Simulation summary

crystal & space group & experiment & method & remark & theoretical energy band gap [eV] \\
\hline
monoclinic CuCo$_2$Cl$_6$ & C2/c, no. 15 & - & r²SCAN+U+rVV10 & - & 1.00 \\
orthorhombic HfCr$_6$Ga$_6$ & Imm2, no. 44 & - & HSE & - & 0.00 \\
monoclinic K$_6$H$_3$ClF$_2$ & C2/m, no. 12 & - & HSE & - & 4.64 \\
trigonal CsUTaS$_6$ & P312, no. 149 & - & HSE & - & 1.86 \\
LaSn5 & Immm & - & r²SCAN & - & 0.00 \\
hexagonal close-packed Kr & - & Kr (solid): band gap = 11.6 eV (direct) & r²SCAN+rVV10 & - & 7.95 \\
monoclinic Tl$_3$NdEr$_2$S$_6$ & C2/m, no. 12 & - & HSE & 4f levels left out & 2.11 \\
InBi & I4/m & - & HSE & - & 0.00 \\
tetragonal VRu$_2$Pt & P4/mmm, no. 123 & - & r²SCAN & - & 0.00 \\
cubic TiMnPtAl & F$\bar{4}$3m, no. 216 & - & HSE & - & 1.11 \\
Zr4AgN2 & Cmcm & - & r²SCAN & - & 0.00 \\
orthorhombic Ca$_8$Zn$_2$In & Imm2, no. 44 & - & r²SCAN & - & 0.00 \\
orthorhombic SrZnAl$_3$ & Cmcm, no. 63 & - & r²SCAN & - & 0.00 \\
tetragonal GdHgSbO & P4/nmm, no. 129 & - & HSE & - & 0.05 \\
rhombohedral Ca$_2$NiSi & R3m, no. 160 & - & HSE & - & 0.00 \\
alpha-Mg2V2O7 & P21/c & - & HSE & - & 4.78 \\
tetragonal CoPdSi & P4/nmm, no. 129 & - & r²SCAN & - & 0.00 \\
tetragonal AgCu$_2$NbSe$_4$ & P$\bar{4}$2m, no. 111 & - & r²SCAN+rVV10 & - & 1.40 \\
tetragonal Ca$_2$SiB$_2$O$_7$ & P$\bar{4}$2$_1$m, no. 113 & - & HSE & - & 7.72 \\
tetragonal MgHf$_2$Mn & P4/mmm, no. 123 & - & r²SCAN & - & 0.00 \\
orthorhombic Y$_2$FeCoSi$_4$ & Amm2, no. 38 & - & r²SCAN & - & 0.00 \\
orthorhombic GdNpSe$_4$ & Imm2, no. 44 & - & HSE & - & 0.00 \\
monoclinic Cu$_2$NiS$_3$ & Cc, no. 9 & - & HSE & - & 0.00 \\
wurtzite InAs & P63mc & InAs (wurtzite, P63mc): band gap = 0.48 eV (nanostructure, 10 K, polarized photocurrent spectroscopy) & GW (G0W0@HSE06) & - & 0.59 \\